Q: What does DD-r2SCANH give for HgMg₂C₃N₆ (#12)?
A: The theoretical smallest direct gap is 3.702 eV.

Q: What does DFT-PBEsol give for CaCu2Zn3O6 (P31m)?
A: The lowest optical phonon at the zone centre (negative if imaginary) is 78.66 cm⁻¹.

Experimentally, LuSi2 (P6/mmm) has a volume of 16.44 Å³/atom (diffraction).
Task: estimate the PET-MAD-S 1.6 (machine-learned potential) result for LuSi2 (I41/amd).
Answer: volume 18.0 Å³ per atom

Task: estimate the LAK result for MnPd3Ag4 (Immm) (spins ferromagnetic).
Answer: net moment 0.59 μB per atom

Task: estimate the DFT-HSE06 result for HfIn₂SiO₇ (#8) ([001] axis strained by +1.6%, remaining dimensions unchanged).
Answer: theoretical band gap 4.43 eV

Q: What does DFT-HSE06 give for Ti₃TaSi₄C₈ (#160) (at a pressure of 8 GPa)?
A: The density of states within about 0.4 eV of the Fermi level is 0.125 states/eV per atom.

Q: What does DFT-r2SCAN give for La8P3NS3 (R-3m) (+2% biaxial strain in the (10-10) plane)?
A: The volume is 28.0 Å³ per atom.

Q: What does DFT-PBEsol give for a 2D slab of ordered InBr₀.₅I₀.₅ (remark: doubtful)?
A: The ionization potential is 5.51 eV.

Task: estimate the HSE06+D3 result for Sn₂TiZr₂Se₁₀ (#156) (uniaxial strain ε = -0.8% along [11̄00]).
Answer: volume 25.4 Å³ per atom

Task: estimate the PBEsol+DMFT result for Nb3VS8 (P-6m2).
Answer: largest lasting moment of a d shell in the paramagnet 0.574 μB, largest instantaneous moment of a d shell 1.840 μB and mass enhancement of the quasiparticles 1.298

Q: What does DFT-r2SCAN give for UCsF₆ (#148) (remark: doubtful)?
A: The bulk modulus is 16 GPa.

Q: What does BEEF-vdW give for LiCo₂Si (#225) (using the Co₂FeSi cell parameters)?
A: The elastic constant C44 is 96.42 GPa, the largest spin moment on one atom is 0.000 μB, the Poisson's ratio (Hill average) is 0.189, the longitudinal speed of sound in a polycrystal is 6.424 km/s, the transverse speed of sound in a polycrystal is 3.979 km/s and the elastic Debye temperature is 584.2 K.

Task: estimate the DFT-r2SCAN result for ordered AgGaS₁.₅Te₀.₂₅Se₀.₂₅ (#1).
Answer: theoretical band gap 1.28 eV

Q: What does DFT-HSE06 give for In₄La₃Ge₂ (#12) (under biaxial strain of -3% in the (001) plane)?
A: The volume is 26.1 Å³ per atom.

Q: What does AM05 give for Sr2Te3 (P-1)?
A: The energy of formation is -1.27 eV per atom.

Q: What does MVS give for Y₄SrSe₅ (#166)?
A: The density of states within about 0.2 eV of the Fermi level is 0.369 states/eV per atom.

Task: estimate the DFT-r2SCAN result for Zn8S6TeSe (Pm).
Answer: mean electron mass 0.18 electron masses

Q: What does r2SCAN+D3(BJ) give for ordered Bi₂S₁.₅Te₁.₅ (#8) (under biaxial strain of -1.5% in the (0001) plane)?
A: The longest distance from Te to its first shell of neighbours is 3.010 Å and the strain normal to the (0001) plane is 1.600 %.

Task: estimate the DFT-PBEsol result for a 2D slab of As₅P (biaxial strain ε_∥ = +0.75%) (remark: without LO-TO splitting).
Answer: top optical phonon 363 cm⁻¹

Q: What does DFT-PBEsol give for Cu₃Ni₆Ru₄Co₂ (#12) (uniaxial strain ε = -2.25% along [010])?
A: The volume is 11.3 Å³ per atom.

As measured, SnO2 (P42/mnm) has a volume of 11.91 Å³/atom (diffraction).
Task: estimate the DFT-PBEsol result for SnO₂ (#12).
Answer: volume 12.9 Å³ per atom

Measurements on MnRbSb (P4/nmm) find an ordered moment of 4.22 μB (powder, for Mn, 9.9 K, neutron diffraction).
Q: What does DFT (LDA) give for MnRbSb (#129)?
A: The largest spin moment on one atom is 3.564 μB, the magnetocrystalline anisotropy (positive for an easy axis) is 0.165 meV/atom, the magnetocrystalline anisotropy per volume (positive for an easy axis) is 0.891 MJ/m³ and the orbital moment of the most magnetic element is 0.055 μB.

Task: estimate the DFT-r2SCAN result for Sn₂NiCu₂Ag₃ (#160) (at a pressure of 4 GPa).
Answer: density of states within about 0.2 eV of the Fermi level 0.306 states/eV per atom

Q: What does r2SCAN+D3(BJ) give for V₃WS₄Te₄ (#187)?
A: The density is 6.368 g/cm³, the mean distance to the nearest neighbour is 2.543 Å, the lattice constant a is 3.348 Å, the lattice constant c is 26.19 Å and the mean distance from the V site to its 6 nearest neighbours is 2.574 Å.

Q: What does DFT (LDA) give for ZrHf₂SiO₈ (#111) (using the Hf₂ZrTiO₈ cell parameters) (remark: doubtful)?
A: The hole mass (harmonic mean over directions) is 2.815 m_e.

Task: estimate the DFT-r2SCAN result for PbRbBr₃ (#167).
Answer: mean electron mass 0.43 electron masses

Task: estimate the DFT-PBEsol result for Fe₂MoCrTi₄ (#123).
Answer: lowest optical phonon at the zone centre (negative if imaginary) 166.3 cm⁻¹

Task: estimate the mBEEF result for ordered P₄Se₀.₅S₂.₅ (#12) (remark: doubtful: it includes the strain energy of another functional's geometry).
Answer: energy of formation 0.26 eV per atom

In experiments on C10H4Cl4N2O2 (C2/c) at ambient pressure, the volume is 13.57 Å³/atom (173 K, diffraction).
Task: estimate the DFT (LDA) result for C₁₀H₄Cl₄N₂O₂ (#15) (at a pressure of 3 GPa).
Answer: volume 10.8 Å³ per atom

Task: estimate the PET-OMAD-S (machine-learned potential) result for InCuAu₂ (#225).
Answer: volume 16.6 Å³ per atom

Task: estimate the SevenNet-0 (machine-learned potential) result for Hf₆C₂B (#163).
Answer: energy of formation -0.60 eV per atom

Q: What does DFT-PBEsol give for PdTa₃ (#65) (at a pressure of 8 GPa)?
A: The volume is 16.2 Å³ per atom.